First-principles data

1. Na₃BN₂ (No. 14), Hg_B defect, substituted fraction x = 1/4: DFT-PBE a-axis lattice constant 5.872 Å, lattice parameter b 8.508 Å, lattice parameter c 7.981 Å, avg. dopant–NN distance (2 neighbors) 2.005 Å, volumetric strain based on volume per atom 9.572 %
2. SnSi4C3Ge2 (P3m1), Ga substituting for Si (site 4 of 4), 25% Ga: DFT (r2SCAN) a-axis lattice constant 3.482 Å, lattice parameter c 15.06 Å, avg. dopant–NN distance (3 neighbors) 2.071 Å, volumetric strain based on volume per atom 2.685 %
3. SrMg₂ (No. 194): DFT (LDA) a-axis lattice constant 6.341 Å, lattice parameter c 10.01 Å; vs measured: a = 6.439, c = 10.494 Å (MgZn2 type (C14))
4. GeSi₂N₄ (No. 6): DFT-PBEsol a-axis lattice constant 7.766 Å, lattice parameter b 2.977 Å, lattice parameter c 7.794 Å, conventional unit cell angle β 119.6 degrees
5. ZrSnSe4 (P2/m): PBE+D3(BJ) a-axis lattice constant 5.972 Å, lattice parameter b 3.773 Å, lattice parameter c 6.708 Å, crystallographic density D_x 5.781 g/cm³, mean nearest-neighbour (NN) spacing 2.698 Å, conventional unit cell angle β 92.19 degrees
6. Ba2SrHf3O9 (Cmmm): DFT (r2SCAN) a-axis lattice constant 5.864 Å, lattice parameter b 17.57 Å, lattice parameter c 4.144 Å
7. YSc₂N₃ (No. 63), O_N defect (next to 5 Sc and 1 Y), substituted fraction x = 1/12: DFT-PBE a-axis lattice constant 4.673 Å, lattice parameter b 13.86 Å, lattice parameter c 4.666 Å, avg. dopant–NN distance (6 neighbors) 2.359 Å, volumetric strain based on volume per atom -0.462 %
8. KCl: DFT-PBEsol a-axis lattice constant 6.217 Å, crystallographic density D_x 2.061 g/cm³, mean nearest-neighbour (NN) spacing 3.108 Å, shortest interatomic distance 3.108 Å; vs measured: a = 6.29 Å (298 K), density 1.98 g/cm³ (sylvine)
9. CdHgTe2 (R3m): DFT-PBEsol a-axis lattice constant 4.604 Å, lattice parameter c 45.01 Å
10. In₂GaAs₃ (No. 8): DFT-PBEsol a-axis lattice constant 7.287 Å, lattice parameter b 12.61 Å, lattice parameter c 4.191 Å, crystallographic density D_x 5.526 g/cm³, mean nearest-neighbour (NN) spacing 2.515 Å, mean bond length at the Ga site for 4-fold coordination 2.472 Å
11. CuPt-ordered InGaAs2 (R3m): DFT (r2SCAN) a-axis lattice constant 4.163 Å, lattice parameter c 20.48 Å
12. Ta₂NbSi₆ (No. 21), Hf_Nb defect, substituted fraction x = 1/4: DFT-PBE a-axis lattice constant 4.820 Å, lattice parameter b 8.340 Å, lattice parameter c 6.622 Å, avg. dopant–NN distance (10 neighbors) 2.741 Å, volumetric strain based on volume per atom 0.738 %
13. Ti2GeSi3 (C222): DFT-PBEsol a-axis lattice constant 8.271 Å, lattice parameter b 8.564 Å, lattice parameter c 4.815 Å
14. MnTe (No. 194), Al_Mn defect, substituted fraction x = 1/18: DFT-PBEsol a-axis lattice constant 4.013 Å, lattice parameter c 6.288 Å, avg. dopant–NN distance (8 neighbors) 2.913 Å, volumetric strain based on volume per atom 1.242 %
15. Cd₃Zn₂S₅ (No. 8), In_Cd defect (site 2 of 3), substituted fraction x = 1/9: DFT-PBE a-axis lattice constant 13.45 Å, lattice parameter b 4.048 Å, lattice parameter c 10.01 Å, avg. dopant–NN distance (4 neighbors) 2.584 Å, volumetric strain based on volume per atom 1.345 %
16. CuCr₂Se₄ (No. 141), In_Cu defect, substituted fraction x = 1/4: DFT-PBE a-axis lattice constant 7.461 Å, lattice parameter c 10.54 Å, avg. dopant–NN distance (4 neighbors) 2.593 Å, volumetric strain based on volume per atom 4.119 %
17. Zn2GaAl3O8 (R-3m), Mg substituting for Zn, 1 in 4: DFT-PBE a-axis lattice constant 5.809 Å, lattice parameter c 14.40 Å, avg. dopant–NN distance (4 neighbors) 1.974 Å, volumetric strain based on volume per atom -0.079 %
18. MgSO₄ (No. 62), N_O defect (site 2 of 3), 6.25% N substitution: DFT-PBEsol a-axis lattice constant 8.646 Å, lattice parameter b 6.713 Å, lattice parameter c 4.780 Å, average distance from the dopant site to its nearest neighbor 1.561 Å, volumetric strain based on volume per atom 1.660 %
19. InGaSeTe (No. 160), at a (0001) biaxial strain of -2.4%, indices referred to the ordered structure's axes: PBE+D3(BJ) a-axis lattice constant 3.962 Å, lattice parameter c 25.33 Å
20. Mg₆Zn₆S₅ClSe₆ (No. 156), pair arrangement: intermediate: DFT-PBE a-axis lattice constant 8.211 Å, lattice parameter c 19.91 Å, shortest Cl···Cl pair distance d_min 5.717 Å
21. Hf₄CN (No. 65), vanadium substitutional on hafnium (next to 1 C and 2 N), 6.25% V substitution: DFT (r2SCAN) a-axis lattice constant 7.459 Å, lattice parameter b 7.583 Å, lattice parameter c 3.271 Å, avg. dopant–NN distance (3 neighbors) 2.141 Å, volumetric strain based on volume per atom -1.951 %
22. A15 Cr₃Si, Nb_Cr defect, 4.17% Nb substitution: DFT-PBEsol a-axis lattice constant 4.495 Å, avg. dopant–NN distance (14 neighbors) 2.652 Å, volumetric strain based on volume per atom 1.991 %
23. InGa₂As₃ (No. 156): DFT-PBE a-axis lattice constant 4.172 Å, lattice parameter c 10.24 Å
24. Al₂PAs (No. 160): DFT-PBE a-axis lattice constant 3.975 Å, lattice parameter c 38.97 Å
25. BaSrCa₂Sn₂ (No. 31), K_Ca defect (site 2 of 2), substituted fraction x = 1/8: DFT-PBEsol a-axis lattice constant 5.152 Å, lattice parameter b 8.525 Å, lattice parameter c 9.753 Å, avg. dopant–NN distance (4 neighbors) 3.385 Å, volumetric strain based on volume per atom 1.394 %
26. V₄Zn₅ (No. 139), In_Zn defect (8-fold site), 6.67% In substitution: DFT-PBEsol a-axis lattice constant 8.768 Å, lattice parameter c 3.181 Å, avg. dopant–NN distance (8 neighbors) 2.698 Å, volumetric strain based on volume per atom 2.118 %
27. InGaAlAs3 (Pmm2): DFT (LDA) a-axis lattice constant 4.070 Å, lattice parameter b 12.21 Å, lattice parameter c 5.750 Å
28. Ge5HfN8 (I-4), In substituting for Ge (site 2 of 2), 1 in 10: DFT-PBEsol a-axis lattice constant 7.006 Å, lattice parameter c 6.992 Å, avg. dopant–NN distance (4 neighbors) 2.132 Å, volumetric strain based on volume per atom 2.671 %
29. CdI2-type GeI₂: rev-vdW-DF2 a-axis lattice constant 4.244 Å, lattice parameter c 6.898 Å, crystallographic density D_x 5.038 g/cm³, mean nearest-neighbour (NN) spacing 3.018 Å, average spacing between adjacent layers 6.899 Å; vs measured: a = 4.249 Å (CdI2 type)
30. Sn₃GeO₈ (No. 12): DFT-PBEsol a-axis lattice constant 9.314 Å, lattice parameter b 6.278 Å, lattice parameter c 4.710 Å, crystallographic density D_x 6.714 g/cm³, mean nearest-neighbour (NN) spacing 1.969 Å, conventional unit cell angle β 90.22 degrees
31. HgIn (R-3m), Ag substituting for In, 1 in 16: DFT-PBE a-axis lattice constant 3.632 Å, lattice parameter c 14.14 Å, avg. dopant–NN distance (6 neighbors) 3.071 Å, volumetric strain based on volume per atom -0.430 %
32. NaCl-type SnSe: DFT-PBE a-axis lattice constant 6.050 Å; vs measured: a = 6.02 Å (cF8)